Within MACE-MPA-0 (machine-learned potential), Co₆Cu₂AgAl₆ (space group Fmmm) (remark: doubtful: it relaxed to a cell whose proportions differ from the given one's by over 8%) is found to have a mean atomic volume of 12.5 Å³/atom.
Within EAM (force field), TiTa₂Mo₃ (space group P4/mmm) is found to have a G_Hill of 86.16 GPa, an isotropic Young's modulus in the Voigt–Reuss–Hill (VRH) scheme of 226.7 GPa, an elastic stiffness c11 of 298.1 GPa, an elastic stiffness c12 of 160.1 GPa, an elastic stiffness c13 of 158.1 GPa and an elastic stiffness c33 of 295.2 GPa.
The neutral point defect Y_Pd (3-fold site) in Y₂Pd₆P₃ (space group P31m) (33-atom cell, from the pure elements) was studied in WC (remark: doubtful: it includes the strain energy of another functional's geometry), where its formation energy E_f equals -0.15 eV.
Hf₂MoPtSi₂ (space group Pmc2₁) was studied in MACE-MPA-0 (machine-learned potential), where its lowest zone-center optical phonon frequency (negative if imaginary) equals 80.29 cm^-1.
Within rVV10, Sn₄GeSSe₉ (space group Cm) (remark: without LO-TO splitting) is found to have a top zone-centre optical mode of 261 cm^-1.
AgHg2AlTe4 (space group I-42m) was studied in DFT (PBEsol), where its mean atomic volume equals 32.2 Å³/atom.
Within hybrid DFT (HSE06), the (10-10) surface of TeO3 (space group R-3c) (4.3 Å film) (remark: doubtful: the cells may differ in a second way, such as a distortion that only some of them made, so their differences needn't come from the stated change) is found to have a calculated bandgap of 3.32 eV. In the lab, bulk TeO3 (VF3-type rhombohedral (phase I, beta-TeO3), R-3c) shows a band gap of 3.25 eV (powder).
Within DFT (PBEsol), vanadium(III) oxyfluoride (space group Pnma) is found to have an E_form of -2.45 eV/atom.
Within DFT (r2SCAN), a (010)-oriented surface of strontium metatantalate (space group C2/m) (5.8 Å film) is found to have a surface energy of 1.02 J/m².
A nanosheet of ZrTiI₄ was studied in DFT (r2SCAN), where its ionisation energy equals 4.31 eV.
The neutral point defect Va_Cr (next to 8 Cr) in VCr₅ (space group Cmmm) (24-atom cell) was studied in LAK, where its mean density of states in a window of roughly ±0.4 eV centred on E_F equals 0.682 states/eV per atom.
The neutral point defect Hᵢ in YAg₆Al₄ (space group P6̄m2) (33-atom cell) was studied in DFT (r2SCAN), where its mean density of states in a window of roughly ±0.4 eV centred on E_F equals 0.286 states/eV per atom.
GeSi₄O₁₀ (space group F222) was studied in hybrid DFT (HSE06), where its cell parameter a equals 10.17 Å, its cell length b equals 10.17 Å and its c lattice constant equals 12.54 Å.
Bi substituting for Te in CdAlSbTe (space group R3m) (1 in 7) was studied in DFT (PBEsol) (remark: doubtful), where its total spin magnetic moment of the cell equals 0.357 μB and its highest spin moment of any atom equals 0.059 μB.
A (112̄0)-oriented surface of ScPdGa (space group P6̄m2) (8.7 Å film) was studied in HSEsol, where its mean density of states in a window of roughly ±0.2 eV centred on E_F equals 0.482 states/eV per atom.
The neutral point defect Va_N (next to 3 Ti and 3 V) in Hf₂Ti₂VN₅ (space group R3̄m) (40-atom cell) was studied in hybrid DFT (HSE06), where its mean density of states in a window of roughly ±0.4 eV centred on E_F equals 0.333 states/eV per atom.
VGeO₄ (space group I4₁md) was studied in DFT (PBEsol), where its E_form equals -2.07 eV/atom.
Within PET-OMat-S (machine-learned potential), Cd₃HgSe₂S₂ (space group Amm2) is found to have a bulk modulus B_0 of 48 GPa.
Within DFT (r2SCAN), a (100)-oriented surface of TiRh₅ (space group Cmmm) (5.7 Å film) is found to have a mean density of states in a window of roughly ±0.2 eV centred on E_F of 1.381 states/eV per atom.
The neutral point defect Va_Y in Y₃MnAl₃Ge₂ (space group P6̄2m) (27-atom cell) was studied in HSE12s (remark: not the ground state), where its mean density of states in a window of roughly ±0.4 eV centred on E_F equals 0.351 states/eV per atom, its spin polarization near the Fermi level equals 1.30 % and its highest spin moment of any atom equals 4.327 μB.
Ge3Si5 (space group I-42m) was studied in DFT (r2SCAN), where its calculated bandgap equals 0.69 eV.
Within DFT-LDA, the point defect Al_In in ScIn₂Hf₄N₇ (space group C2/m) (1 in 4) is found to have a mean density of states in a window of roughly ±0.4 eV centred on E_F of 0.167 states/eV per atom.
Within DFT (r2SCAN), the point defect Ag_Pd (14-fold site) in Pd₃Si (space group I4̄) (4.17% Ag) is found to have a cell parameter a of 9.815 Å, a c lattice constant of 4.787 Å, an average bond length at the dopant site (14 nearest neighbors) of 2.849 Å and a ΔV/V (per-atom volumes) of 0.718 %.
The point defect Co_Ni in NiZnAs (space group F4̄3m) (1 in 8) was studied in PBEsol+DMFT, where its largest long-lived d-shell local moment in the paramagnetic state equals 0.246 μB and its max. instantaneous d moment equals 1.372 μB.